GGA-PBEsol predicts that the (010) surface of SrNiF4 (Cmc21) (14.3 Å film) (remark: not the ground state) has an electron affinity of 4.76 eV. GGA-PBEsol predicts that a (010)-oriented surface of monoclinic BaAgSbSe3 (#11) (8.5 Å film) has an electron affinity of 3.29 eV. GAM gives a (010)-oriented surface of monoclinic RbCl2F (#8) (9.2 Å film) an electron affinity of 3.47 eV. HSE06 hybrid DFT gives a (010)-oriented surface of orthorhombic LaO2 (#38) (3.7 Å film) an electron affinity of 0.95 eV. MS0 gives a (110) film of CdO (about 11 Å thick) an electron affinity of 4.51 eV. r2SCAN meta-GGA predicts that the (010) surface of Cd3Zn2S3Te2 (Cm) (4.2 Å film) has an electron affinity of 3.30 eV. r2SCAN meta-GGA predicts that a (100)-oriented surface of orthorhombic barium trisulfide (#41) (10.3 Å film) has an electron affinity of 3.04 eV. r2SCAN meta-GGA gives a (100)-oriented surface of tetragonal AgZnAsO4 (#82) (7.5 Å film) an electron affinity of 5.17 eV. r2SCAN+rVV10 gives a (11-20)-oriented surface of trigonal LaPbSbO6 (#149) (8.2 Å film) an electron affinity of 4.97 eV. SCAN+rVV10 predicts that a (001)-oriented surface of tetragonal Ca2BiF (#129) (8.8 Å film) has an electron affinity of 2.34 eV. HISS gives a (101)-oriented surface of β-silver cadmium iodide (#121) (17.0 Å film) an electron affinity of 3.54 eV. GGA-PBEsol gives the (001) surface of MgMnF4 (C2/c) (5.5 Å film) an electron affinity of 3.02 eV. OFR2 gives a (0001)-oriented surface of rhombohedral calcium hafnate (#148) (10.1 Å film) an electron affinity of 0.56 eV. HISS predicts that a (010)-oriented surface of monoclinic K2Cd3SnP4 (#8) (4.3 Å film) has an electron affinity of 2.13 eV. HSE06+D3 gives a freestanding sheet of monoclinic ZrSn2S2Se4 (#8) (2 layers) (remark: doubtful) an electron affinity of 5.53 eV. optB88-vdW gives a (100)-oriented surface of orthorhombic lithium thioindate (#33) (6.9 Å film) an electron affinity of 4.35 eV. r2SCAN meta-GGA gives the (010) surface of YBiO4 (C2/c) (5.5 Å film) an electron affinity of 5.50 eV. optB88-vdW predicts that the (11-20) surface of WAlN2 (P3m1) (6.0 Å film) has an electron affinity of 4.02 eV. HSE12 predicts that a (100)-oriented surface of tetragonal Ra2MgF6 (#139) (6.1 Å film) has an electron affinity of 1.51 eV. HSE03 predicts that a (11-20)-oriented surface of rhombohedral InGa2BAs4 (#160) (9.8 Å film) has an electron affinity of 4.06 eV. TASK gives a (100)-oriented surface of monoclinic GeSi2 (#11) (11.0 Å film, hydrogen-capped) an electron affinity of 3.27 eV. Experiment gives GeS (Pnma) an electron affinity of 4.11 eV (photoemission ionisation energy minus band gap). GGA-PBEsol predicts that the (11-20) surface of GeS (R3m) (5.6 Å film) has an electron affinity of 4.11 eV. GGA-PBEsol gives the (110) surface of Ba4SbBr5 (C2/m) (14.2 Å film) an electron affinity of 2.53 eV. MS0 gives a freestanding sheet of rhombohedral BiSbSeTe2 (#166) (1 layer) (remark: doubtful) an electron affinity of 4.42 eV.